Computed values

1. ZrCu2Sn [P63/mmc], -3.6% biaxial strain in the (0001) plane: r2SCAN volume 16.2 Å³/atom
2. L12 VRh₃: LDA volume 13.0 Å³/atom [experiment: volume 13.66 Å³/atom (diffraction)]
3. trigonal Ge₃Sn₈C [P3m1, no. 156]: r2SCAN lattice constant a 4.322 Å, lattice constant c 21.39 Å, density 5.660 g/cm³, mean distance to the nearest neighbour 2.557 Å, shortest distance from Sn to its first shell of neighbours 2.558 Å, longest distance from Sn to its first shell of neighbours 2.835 Å
4. Rb2NaNiF6 [Fm-3m]: r2SCAN calculated band gap 0.00 eV
5. triclinic Zr₁₀CrW [P1̄, no. 2]: PET-OMat-S (machine-learned potential) shear modulus (Hill average) 23.56 GPa, Young's modulus (Hill average) 64.69 GPa, Poisson's ratio (Hill average) 0.373, longitudinal speed of sound in a polycrystal 3.970 km/s, transverse speed of sound in a polycrystal 1.788 km/s, elastic Debye temperature 215.7 K
6. hexagonal Nb₄GaC₃ [P6₃/mmc, no. 194], (0001)-plane biaxial strain: -0.8%: r2SCAN volume 12.8 Å³/atom
7. MnS2 [Fmm2]: TPSS magnetic moment 0.99 μB/atom
8. tetragonal VRuFe₂ [P4/mmm, no. 123]: vdW-DF-cx magnetic moment 0.55 μB/atom
9. hexagonal Ba₂AuCuAs₂ [P6̄m2, no. 187], under 8 GPa pressure: vdW-DF3-opt2 density of states within about 0.2 eV of the Fermi level 0.103 states/eV per atom
10. monoclinic CdI₃ [C2, no. 5], +2.4% biaxial strain parallel to (100), zero out-of-plane strain: r2SCAN calculated smallest direct gap 2.289 eV
11. orthorhombic ZnGeO₃ [Amm2, no. 38]: PBEsol volume 14.3 Å³/atom
12. cubic ZrRuCoGe [F4̄3m, no. 216]: HSEsol magnetic moment 0.25 μB/atom
13. tetragonal K₂ZrTaN₆ [P4/mmm, no. 123], P4/mmm-ordered, unlike-pair fraction 33%: HSE06 calculated band gap 0.00 eV
14. orthorhombic YTiCu₆ [Pmm2, no. 25]: r2SCAN density 7.495 g/cm³, mean distance to the nearest neighbour 2.536 Å, lattice constant a 4.293 Å, lattice constant b 5.832 Å, lattice constant c 4.584 Å, mean distance from the Cu site to its 12 nearest neighbours 2.736 Å
15. monoclinic Nb₃V₃Fe₂ [C2/m, no. 12]: r2SCAN volume 14.2 Å³/atom
16. Ti2FeCo [P4/mmm], on the lattice of Ti2FeIr: WC density of states within about 0.2 eV of the Fermi level 0.719 states/eV per atom, mean Fermi velocity 2.996 10⁵ m/s, spin polarisation near the Fermi level 47.93 %, largest spin moment on one atom 0.936 μB